First-principles data

rhombohedral PbTa3P6O24 (R3, #146) was studied in DFT-HSE06, where its calculated least direct gap equals 3.29 eV and its calculated band gap with spin-orbit coupling equals 1.25 eV. orthorhombic OsCs3H7 (Fmm2, #42) was studied in DFT-r2SCAN, where its calculated least direct gap equals 2.52 eV and its calculated band gap with spin-orbit coupling equals 2.40 eV. Within DFT-HSE06, monoclinic AuGeAs (C2, #5) is found to have a calculated least direct gap of 0.77 eV, a calculated band gap with spin-orbit coupling of 0.48 eV and a calculated least direct gap with spin-orbit coupling of 0.76 eV. CsCl-type thallium iodide was studied in DFT-HSE06, where its calculated least direct gap equals 2.57 eV, its calculated band gap with spin-orbit coupling equals 1.27 eV and its calculated least direct gap with spin-orbit coupling equals 2.20 eV. In the lab, TlI (Cmcm) shows a band gap of 2.87 eV (single crystal, 2 K, polarised reflectance) and a band gap of 2.8 eV. orthorhombic PdLiNaSe2 (Cmc2_1, #36) was studied in DFT-HSE06, where its calculated least direct gap equals 2.08 eV and its calculated band gap with spin-orbit coupling equals 1.48 eV. rhombohedral Tm2H4S (R-3m, #166) was studied in DFT-HSE06 (remark: 4f levels left out), where its calculated least direct gap equals 2.10 eV. Within DFT-HSE06, petedunnite (CaZnSi2O6) (C2/c) is found to have a calculated least direct gap of 6.35 eV and a calculated band gap with spin-orbit coupling of 6.18 eV. Within DFT-HSE06, Cs2OsO2Cl4 (I4/mmm) is found to have a calculated least direct gap of 3.10 eV, a calculated band gap with spin-orbit coupling of 3.03 eV and a calculated least direct gap with spin-orbit coupling of 3.03 eV. Within DFT-HSE06, rhombohedral BaCaSe2O8 (R-3, #148) is found to have a calculated least direct gap of 6.09 eV and a calculated band gap with spin-orbit coupling of 6.08 eV. Within DFT-HSE06, FrCr5Se8 (C2/m) is found to have a calculated least direct gap of 1.20 eV and a calculated band gap with spin-orbit coupling of 0.80 eV. Within DFT-HSE06, monoclinic HgCu2SiSeS3 (Cm, #8) is found to have a calculated least direct gap of 1.39 eV, a calculated band gap with spin-orbit coupling of 1.39 eV and a calculated least direct gap with spin-orbit coupling of 1.39 eV. tetragonal PuYO2Te (I4mm, #107) was studied in DFT-HSE06, where its calculated least direct gap equals 2.31 eV.